Calculated properties

trigonal Sn2GeTe3 (#164); PBEsol; cell parameter a 4.343 Å; c-axis length 10.66 Å; ρ 6.604 g/cm3; average nearest-neighbour interatomic distance 3.051 Å; minimum first-shell distance around Te 2.979 Å; longest Te–neighbour distance in the first coordination sphere 3.124 Å
hexagonal-diamond germanium; PBEsol; V/N 22.8 A^3/atom; vs measured: Ge (Fd-3m): volume = 22.64 Å³/atom (298 K, diffraction)
hexagonal ordered GaTe0.5Se0.5 (#187); GW (G0W0@PBE); calculated smallest direct gap 0.855 eV; vs measured: GaTe0.5Se0.5 (alloy, monoclinic, C2/m): band gap = 1.8 eV (nanostructure, photoluminescence)
monoclinic ordered MnSe0.5Te0.5 (#10), uniaxial strain ∥ [001]: +3%, transverse dimensions constant; PBEsol+U; maximum spin magnetic moment on a single atom 4.561 Bohr magnetons
hexagonal tin(IV) oxide (#186); r²SCAN; calculated smallest direct gap 2.198 eV; vs measured: SnO2 (P42/mnm): band gap = 3.5 eV (approximate)
sphalerite (zinc monosulfide); PET-MAD-S 1.6 (machine-learned potential); V/N 19.6 A^3/atom; vs measured: volume = 19.09 Å³/atom (diffraction)
hexagonal ZrSiC2 (#186); PBE; directional harmonic mean hole mass ⟨1/m_h*⟩⁻¹ 0.246 mₑ
tetragonal Ru2ScKO6 (#123); MACE-MPA-0 (machine-learned potential); lowest Γ-point phonon frequency excluding acoustic modes (imaginary reported as negative) -227.0 1/cm
trigonal Ga2Al2La (#164); SevenNet-l3i5 (machine-learned potential); C11 96.72 GPa; C12 50.85 GPa; C13 57.74 GPa; C33 86.82 GPa; C44 -29.02 GPa
SiSI2 (C2/m), on the lattice of SiSeI2; rev-vdW-DF2; density of electronic states g(E) within roughly 0.2 eV on either side of the Fermi level 0.440 states/eV per atom
low quartz (silicon(IV) oxide), (0001) plane strained biaxially by +3.6%, remaining dimensions unchanged; PBEsol (remark: doubtful); directional harmonic mean hole mass ⟨1/m_h*⟩⁻¹ 2.847 mₑ
Ba2LaAg5S6 (C2/m), -1.2% biaxial strain in the (001) plane; PBEsol; longest Ag–neighbour distance in the first coordination sphere 2.909 Å; strain along the (001) plane normal 0.963 %
AlBN2 (R3m), +1% biaxial strain in the (0001) plane; r²SCAN; strain along the (0001) plane normal -0.279 %
TaF5 (I4/m); HSE06@PBE; calculated smallest direct gap 7.587 eV
hexagonal MoSeTe (#187), P-6m2 atomic arrangement with 7% mixed pairs; optB88-vdW; m_e* 0.67 mₑ
monoclinic ordered Sn0.5Si1.5GeC (#8), -0.5% (010) biaxial strain; PBE; V/N 16.3 A^3/atom
tetragonal ordered InAs0.6Sb0.4 (#119), -1.6% (001) biaxial strain; PBEsol; V/N 30.3 A^3/atom
ordered GaSe0.5S0.5, ultrathin sheet; PBE; calculated E_gap 2.00 eV
HfTi2Nb2N5 (R3m), +2% uniaxial strain along [0001]; PBE; cell parameter a 3.072 Å; c-axis length 38.88 Å; ρ 8.309 g/cm3; average nearest-neighbour interatomic distance 2.187 Å; minimum first-shell distance around Nb 2.214 Å; longest Nb–neighbour distance in the first coordination sphere 2.235 Å
tetragonal Al2NiRh (#123); RPBE; density of electronic states g(E) within roughly 0.2 eV on either side of the Fermi level 0.454 states/eV per atom; mean magnitude of the group velocity on the Fermi surface 4.554 10⁵ m/s
rhombohedral Al2Cu5Ni (#166); PBEsol; density of electronic states g(E) within roughly 0.2 eV on either side of the Fermi level 0.326 states/eV per atom
tetragonal SnCu2PAs (#99); LDA (remark: doubtful: it includes the strain energy of another functional's geometry); ΔE_f 0.15 eV/atom
ordered Cd0.25Zn0.75O, ultrathin sheet; HSE06@PBE (remark: doubtful); electron affinity 4.09 eV
theta-aluminum(III) oxide, -0.5% [010] uniaxial strain; PBEsol; ΔE vs. the undeformed cell 0.249 meV atom⁻¹; uniaxial normal stress (compression negative) -1.700 GPa
ZnPbSe2, ultrathin sheet, in-plane strain: +4.5%, biaxial; PBE0@PBE (remark: doubtful); electron affinity 5.28 eV
tetragonal Os2ZrMgC4 (#99), (110) plane strained biaxially by +2%, remaining dimensions unchanged; PBE; average nearest-neighbour interatomic distance 1.796 Å; minimum first-shell distance around Mg 2.172 Å; longest Mg–neighbour distance in the first coordination sphere 2.172 Å
tetragonal Sr6N2PSb (#123); PBEsol; shear modulus (VRH average) 41.12 GPa; Hill Young's modulus E_H 97.55 GPa; C11 118.2 GPa; C12 19.40 GPa; C13 17.90 GPa
L12 TaIr3 (Pm-3m), +0.75% biaxial strain in the (001) plane; LDA; density of electronic states g(E) within roughly 0.2 eV on either side of the Fermi level 0.383 states/eV per atom; mean magnitude of the group velocity on the Fermi surface 5.949 10⁵ m/s
tetragonal AlIn2Sb3 (#119); r²SCAN; Debye temperature from elastic wave velocities 228.0 K
Sc3InN4 (Pm-3m); r²SCAN; shear modulus (VRH average) 143.9 GPa; Hill Young's modulus E_H 350.1 GPa; C11 370.5 GPa; C12 123.3 GPa; C44 159.4 GPa
Zn3PSb (Pmm2); PBEsol; cell parameter a 3.951 Å; b 4.169 Å; c-axis length 6.244 Å; ρ 5.633 g/cm3; average nearest-neighbour interatomic distance 2.491 Å; minimum first-shell distance around Sb 2.650 Å
cubic perovskite barium metatitanate, +1% (001) biaxial strain; PBEsol; calculated E_gap 1.65 eV; vs measured: unstrained BaTiO3 (Pm-3m): band gap = 3.41 eV (thermal gap from high-temperature equilibrium conductivity (above 600 C), conductivity minimum vs PO2)